DFT results

With DFT-LDA, we obtain for the (100) surface of Nb3B4 (Immm) (7.8 Å film) a work function of 4.30 eV. Measurements on Nb3B4 (Immm) find a work function of 3.89 eV (298 K).

Calculations on the Ta5Mo (100) surface (C2/m) (14.7-Å-thick slab) with PET-OMat-S (machine-learned potential) yield a surface energy of 2.57 J/m2.

Calculations on the LaSe2 (100) surface (Immm) (6.4-Å-thick slab) with r2SCAN meta-GGA yield a calculated band gap of 0.00 eV. As measured, LaSe2 (P21/c) has a band gap of 1.06 eV (film, optical transmission).

Calculations on the (001) surface of Rb2CdF4 (I4/mmm) (6.9 Å film) with HSE06 hybrid DFT yield a surface energy of 0.19 J/m2.

Calculations on a neutral Ta vacancy (site 4 of 5) in Ta11Ru (C2/m) (24-atom cell, Ta-rich) with HSE06 hybrid DFT (remark: doubtful: it includes the strain energy of another functional's geometry) yield a formation energy of 4.13 eV.

Calculations on the Sb_Bi defect (site 1 of 2) in SiBi4Te7 (P-3m1) (on 1 of 16 sublattice sites) with rVV10 yield a substitution energy of 0.23 eV.

With HISS, we obtain for the CaV2Ga4 (101) surface (I4/mmm) (8.1-Å-thick slab) a work function of 4.69 eV.

With rVV10, we obtain for a sheet of VSn3SSe7 (Cm) (2-layer stack) a magnetic moment of 0.04 μB/atom.

Calculations on the La3Y2Au3 (010) surface (Immm) (8.0-Å-thick slab) with HSE06 hybrid DFT yield a density of states within about 0.2 eV of the Fermi level of 0.989 states/eV per atom.

Calculations on the Pb_Sb defect in tetradymite-type Sb2SeTe2 (R-3m) (on 1 of 14 sublattice sites) with r2SCAN+D3(BJ) yield a lattice constant a of 4.193 Å, a lattice constant c of 30.62 Å, a mean distance from the doped site to its 6 nearest neighbours of 3.107 Å and a change in volume per atom of -0.043 %.

With MACE-MPA-0 (machine-learned potential), we obtain for the WCoPt2 (100) surface (I4/mmm) (3.8-Å-thick slab) a surface energy of 2.26 J/m2.

Calculations on W substituting for Ti in MoSi2-type Ti2Pd (I4/mmm) (1 in 18) with SCAN+rVV10 yield a density of states within about 0.4 eV of the Fermi level of 0.740 states/eV per atom.

With vdW-DF-cx, we obtain for La3Pd2Sn4 (C2/m) a density of states within about 0.2 eV of the Fermi level of 0.567 states/eV per atom.

With SOGGA, we obtain for the Ga5PAs2Sb2 (100) surface (I-4m2) (6.2-Å-thick slab) (remark: doubtful: it includes the strain energy of another functional's geometry) a surface energy of 0.69 J/m2.

Calculations on the Cd_Zr defect (6-fold site) in Zr3AlC2 MAX phase (P6_3/mmc) (on 1 of 18 sublattice sites) with DFT (PBEsol) yield a density of states within about 0.4 eV of the Fermi level of 0.345 states/eV per atom.

With r2SCAN+SOC, we obtain for Pd7In (Fm-3m) a density of states within about 0.4 eV of the Fermi level of 1.131 states/eV per atom.